First-principles data

HSE06 hybrid DFT run on ScAlN2 in P4/mmm, no. 123, biaxially strained by +1.5% in the (100) plane finished: calculated direct gap Eg,dir = 1.821 eV
GW (G₀W₀@LDA) run on ZrO2 in P42/nmc, +1.2% biaxial strain in the (001) plane finished: calculated direct gap Eg,dir = 5.579 eV; vs lab value: ZrO2 (tetragonal, P42/nmc): smallest direct gap 5.87 eV (film, nanostructure, 5 nm layers in Al2O3 nanolaminate, Al2O3 absorption subtracted, optical transmission and reflection)
HSE06@PBE run on MgCd3S2Se2 in Cm finished: calculated band-gap energy = 2.06 eV
SevenNet-l3i5 (machine-learned potential) run on HfSnGe2O8 in Cmm2, no. 35 finished: volume = 11.2 Å³/atom
DFT-LDA run on TaWRu2 in Pmmm, no. 47 finished: electronic DOS in a window of about ±0.2 eV centered on the Fermi energy = 1.022 states/eV per atom, ⟨vF⟩ = 4.394 10⁵ m/s
MACE-MPA-0 (machine-learned potential) run on TiPtSi in Pnma, no. 62, biaxially strained by -1.2% in the (100) plane finished: ΔE vs. the undeformed cell = 4.502 meV per atom, avg. in-plane stress (+ = tension) = -4.020 GPa
PBE+D3(BJ) run on AlBNP in P-6m2, +3% uniaxial strain along [11-20] finished: length of lattice vector a = 3.156 angstrom, c lattice constant = 6.511 angstrom, density = 2.400 g/cc, mean nearest-neighbor separation = 1.828 angstrom, shortest B–neighbor distance in the first coordination shell = 1.824 angstrom, longest B bond length in the first coordination shell = 1.850 angstrom
r2SCAN+rVV10 run on GeSb2S4, atomically thin sheet, uniaxially strained in-plane by +1.2%, normal to a shortest lattice vector (remark: doubtful) finished: EA = 4.96 eV
r2SCAN meta-GGA run on CuBiSCl2 in Cmcm finished: calculated direct gap Eg,dir = 0.819 eV; vs lab value: band gap 1.44 eV (polycrystal, optical transmission)
SevenNet-0 (machine-learned potential) run on InGaAl2O6 in R3 (remark: without LO-TO splitting) finished: highest optical phonon frequency at Γ = 655 cm^-1
DFT (PBE) run on Ga2AlSbAs2 in Imm2, no. 44 finished: volume = 25.8 Å³/atom
r2SCAN meta-GGA run on K2TaSbO6 in P4/mmm, no. 123 finished: formation enthalpy = -2.32 eV atom⁻¹
r2SCAN+D3(BJ) run on Mo4Se7Te in Cm finished: length of lattice vector a = 27.00 angstrom, lattice parameter b = 3.330 angstrom, c lattice constant = 5.763 angstrom, density = 6.980 g/cc, mean nearest-neighbor separation = 2.542 angstrom, cell angle beta (conventional cell) = 102.3 deg
PBE+U run on RbNiSiO4 in Pna21, no. 33 finished: length of lattice vector a = 9.074 angstrom, lattice parameter b = 9.337 angstrom, c lattice constant = 5.385 angstrom
DFT-LDA run on FeSb in Cmcm, no. 63, biaxially strained by -1.6% in the (001) plane finished: calculated band-gap energy = 0.00 eV
DFT-LDA run on KRbGe2O3 in R-3m finished: formation enthalpy = -1.73 eV atom⁻¹
DFT-LDA run on Na4OsN2S in P4/mmm (remark: doubtful: it includes the strain energy of another functional's geometry) finished: formation enthalpy = -0.63 eV atom⁻¹
DFT (PBE) run on Cs2SnICl5 in I4mm, -1.5% biaxial strain in the (100) plane finished: electron effective mass = 0.54 mₑ
DFT (PBEsol) run on Pd2GeSi in P21, no. 4, biaxially strained by +0.8% in the (001) plane finished: calculated band-gap energy = 0.00 eV
DFT (PBEsol) run on InGaSSe, atomically thin sheet, +1% in-plane biaxial strain finished: IP = 5.93 eV
DFT (PBEsol) run on GdN in Fm-3m, no. 225 finished: net magnetic moment μ = 3.50 μ_B/atom; vs lab value: saturation moment per atom 3.3 μB (0 K)
GFN1-xTB (tight binding) run on 4H-Ge, biaxially strained by +2.25% in the (10-10) plane finished: volume = 25.1 Å³/atom; vs lab value: unstrained Ge (Fd-3m): volume 22.63 Å³/atom (diffraction)
SevenNet-0 (machine-learned potential) run on NbOTe in Cmmm, no. 65 (remark: without LO-TO splitting) finished: highest optical phonon frequency at Γ = 524 cm^-1
revPBE run on Si5Ge3 in P-43m, +2.4% biaxial strain in the (111) plane, other dimensions held finished: calculated band-gap energy = 0.48 eV
PET-OMat-S (machine-learned potential) run on MgSc2Ga2 in P4/mbm, no. 127, biaxially strained by +0.5% in the (001) plane (remark: doubtful: it relaxed to a cell whose proportions differ from the given one's by over 8%) finished: volume = 20.1 Å³/atom; vs lab value: unstrained MgSc2Ga2 (P4/mbm): volume 20.07 Å³/atom (293 K, diffraction)
DFT (PBEsol) run on rock-salt AgI finished: volume = 26.8 Å³/atom; vs lab value: AgI (P6mm): volume 34.45 Å³/atom (diffraction)
rSCAN run on W2S3Se, sheet finished: calculated direct gap Eg,dir = 1.845 eV
MACE-MPA-0 (machine-learned potential) run on MnCoPd6 in P4/mmm, no. 123 (remark: without LO-TO splitting) finished: highest optical phonon frequency at Γ = 201 cm^-1
DFT-LDA run on RbNaHI in P4mm finished: electron effective mass = 0.41 mₑ
rev-vdW-DF2 run on ZnGe2SnO5 in P3m1, no. 156 finished: volume = 14.9 Å³/atom
r2SCAN meta-GGA run on beta-Ag2Te finished: K0 = 58 GPa; vs lab value: bulk modulus 66.48 GPa (monoclinic beta-Ag2Te, powder, 300 K, high-pressure XRD)
r2SCAN+D3(BJ) run on BaAs2 in P6/mmm, no. 191 finished: electronic DOS in a window of about ±0.2 eV centered on the Fermi energy = 0.453 states/eV per atom, ⟨vF⟩ = 3.870 10⁵ m/s